According to DFT-r2SCAN, the (001) surface of CrSi in P213 (11.4 Å film) (remark: doubtful) has an average DOS within approximately ±0.2 eV of the Fermi level of 0.886 states/eV per atom.
According to MACE-MPA-0 (machine-learned potential), Ta4SiC3 in Pm-3m has a ΔEf of -0.19 eV/atom.
At the PW91 level, CdZnTe2 in R3m shows a V/N of 33.5 Å³/atom.
According to DFT (LDA), In3ScO6 in R3 has a calculated energy gap of 2.09 eV.
At the DFT-PBE level, the (110) surface of LuNbO4 in I41/amd (5.0 Å film) shows an ionisation energy of 7.21 eV.
At the DFT-PBE level, the (010) surface of Sr4BaO5 in Immm (film 7.8 angstroms in thickness) shows an ionisation energy of 3.28 eV.
According to DFT-PBE, SnZnO3 in C2/m has a me* of 0.21 m_e.
According to PBE+D3(BJ), the (100) surface of rutile GeO2 (film 8.9 angstroms in thickness) has a CBM depth below vacuum of 6.16 eV.
At the DFT-PBEsol level, a (110)-oriented film of TaC (thickness t ≈ 8 Å) shows a work function φ of 4.09 eV.
According to DFT-PBE, Sc2MgN2F2 in F-43m has a unit-cell parameter a of 9.106 Å, a D_calc of 3.171 g/cm^3, an average distance from each atom to its closest neighbor of 2.060 Å and an average distance from Mg to its 4 nearest neighbors of 2.095 Å.
According to DFT-HSE06, TiHfPbSrO6 in I-4 (remark: doubtful: it includes the strain energy of another functional's geometry) has an E_mix (ref. Sr2HfTiO6 and Pb2HfTiO6, both I4/m) of -0.656 meV/atom.
At the DFT-r2SCAN level, the point defect Al_{In}⁰ (site 2 of 2) in AlGa3In2N6 in P3m1 (36-atom supercell) shows an average outward displacement of the defect's nearest neighbors of -0.210 Å and a largest displacement magnitude among host-lattice atoms of 0.241 Å.
At the DFT (LDA) level, cubic AlAs shows a V/N of 22.4 Å³/atom. In experiments on AlAs (F-43m), the volume is 22.67 Å³/atom (diffraction).
At the DFT-PBE level, the (001) surface of epsilon-FeSi-type NiSi (film 6.8 angstroms in thickness) shows a work function φ of 4.61 eV. In the lab, NiSi (Pnma) shows a work function of 4.84 eV.
At the DFT-PBE level, a sheet of SnPtSe4 in C2/m (1 layer) shows an ionisation energy of 5.39 eV.
According to DFT-PBEsol, Hf3TiC2N2 in P4mm has an average DOS within approximately ±0.4 eV of the Fermi level of 0.234 states/eV per atom.
At the DFT-PBEsol level, alpha-NaS in P-62m (remark: doubtful: it includes the strain energy of another functional's geometry) shows a ΔEf of -0.84 eV/atom. Measurements on NaS (P-62m) find a formation enthalpy of -94.9 kcal/mol for Na2S2 (298 K).
At the PBE+D3(BJ) level, a two-dimensional structure of VMo2S4Se2 in Cm (1-layer slab) shows an average distance from each atom to its closest neighbor of 2.396 Å, a distance between the outermost atomic planes of 3.282 Å, a unit-cell parameter a of 3.200 Å and a b-axis lattice constant of 16.65 Å.
According to DFT-PBE, In substituting for Sn in CdSnSb2 in I-42d (under +0.75% of biaxial strain in the (001) plane, 25% In) has a calculated energy of the lowest unoccupied state relative to the highest occupied state of 0.000 eV.
According to MACE-MPA-0 (machine-learned potential), the (110) surface of Al3Rh in P4/mmm (film 10.1 angstroms in thickness) has a surface energy per unit area of 1.27 J/m².
At the PBE+D3(BJ) level, the point defect As_{S} in Al4Se3S in P3m1 (sublattice concentration 1/4) shows a unit-cell parameter a of 3.719 Å, a c-axis lattice parameter of 15.82 Å, a mean dopant-site bond length (CN = 3) of 2.416 Å and a change in average atomic volume of 0.028 %.
At the DFT (LDA) level, NbScSi2 in Pmc21 (remark: doubtful: it includes the strain energy of another functional's geometry) shows a ΔEf of -0.81 eV/atom.
According to RPBE+D3, the (110) surface of zinc-blende SiC (H-passivated thin film, t = 10.9 Å) has an ionisation energy of 5.01 eV.
According to DFT-PBEsol, a (010)-oriented film of Si2N2O (t ≈ 8 Å, outermost N atoms replaced with P) has an average distance from each atom to its closest neighbor of 1.707 Å, a distance between the outermost atomic planes of 8.384 Å and a substituent–host NN distance in the slab of 2.077 Å.
At the DFT-PBEsol level, the point defect Si_{Ir}⁰ in IrTiSi in Pnma (24-atom supercell) (remark: doubtful: the average over energy may be far from the value at the Fermi level itself, and can even change the other way) shows an average DOS within approximately ±0.4 eV of the Fermi level of 0.592 states/eV per atom.
According to TPSS, Mg3Cd2Be3S8 in Cmm2 (remark: doubtful) has a hole effective mass (harmonic mean over directions) of 0.628 m_e.
At the MACE-MPA-0 (machine-learned potential) level, the point defect V_{Pd}⁰ (site 1 of 2) in TiNi3-type Pd3Th in P63/mmc (Pd-rich case, periodic cell with 32 atoms) shows a defect formation enthalpy ΔHf of 1.82 eV.
According to DFT-HSE06, laurite (RuS2) has a calculated lowest direct bandgap of 2.165 eV. Experiment gives it a smallest direct gap of 1.85 eV.
According to DFT-PBEsol, the (110) surface of L21 SnFe2Ti (film 4.2 angstroms in thickness) (remark: doubtful) has a work function φ of 4.18 eV.
At the DFT-PBE level, CuCaP in P63/mmc shows a unit-cell parameter a of 4.049 Å and a c-axis lattice parameter of 7.934 Å. In the lab, it shows a = 4.06, c = 7.811 Å (powder XRD).
At the PBE+D3(BJ) level, a sheet of BiSbSe2I2 in Pmc21 (1 layer) shows an energy of cleavage of 0.59 J/m².
At the MACE-MPA-0+D3(BJ) (machine-learned potential) level, In2AlGaO6 in R3 shows a ΔEf of -2.17 eV/atom.